According to hybrid DFT (HSE06), a film, in (110) orientation, of ScPt (about 14 Å thick) has a calculated electronic band gap of 0.00 eV.
According to DFT-PBEsol, the Y3Te2Se (110) surface (I4/mmm, #139) (5.9 Å film) has a calculated electronic band gap of 0.00 eV.
At the rVV10 level, a 2D sheet of LaTe2S (Cmcm, #63) (1 layer) shows a calculated electronic band gap of 0.00 eV.
According to DFT-PBEsol, the TaSi2C3 (100) surface (I-4m2, #119) (6.3 Å film) has a calculated electronic band gap of 0.00 eV.
According to HSE12s, the TiTaW (11-20) surface (P3m1, #156) (11.3 Å film) has a calculated electronic band gap of 0.00 eV.
At the DFT (r2SCAN) level, the ordered Si0.5Ge0.5 (100) surface (Pmma, #51) (7.8 Å film, hydrogen-capped) shows a calculated electronic band gap of 1.32 eV. Experimentally, Si0.5Ge0.5 (alloy, amorphous) has an optical gap of 1.45 eV (film, hydrogenated a-Si,Ge:H, about 50 at.% Ge, glow discharge, Tauc plot).
At the HISS level, In3PAs2 (P-3m1, #164) shows a calculated electronic band gap of 0.00 eV. Experiment gives In3PAs2 (alloy, F-43m) a band gap of 0.7 eV (0 K, transmission edge and photoluminescence).
At the hybrid DFT (HSE06) level, a 2D sheet of PdSeICl (P-1, #2) (2 layers) (remark: doubtful: the cells may differ in a second way, such as a distortion that only some of them made, so their differences needn't come from the stated change) shows a calculated electronic band gap of 1.83 eV.
According to hybrid DFT (HSE06), the SrCuGaN (100) surface (P4/nmm, #129) (3.7 Å film) has a calculated electronic band gap of 0.00 eV.
According to optB88-vdW, CaCoO (P4_2/mmc, #131) has a calculated electronic band gap of 0.00 eV.
At the v2-sregTM level, SrIr2In2 (Fmmm, #69) shows a calculated electronic band gap of 0.00 eV.
According to hybrid DFT (HSE06), the Na2ZrSe3 (010) surface (C2/m, #12) (17.9 Å film) has a calculated electronic band gap of 1.86 eV.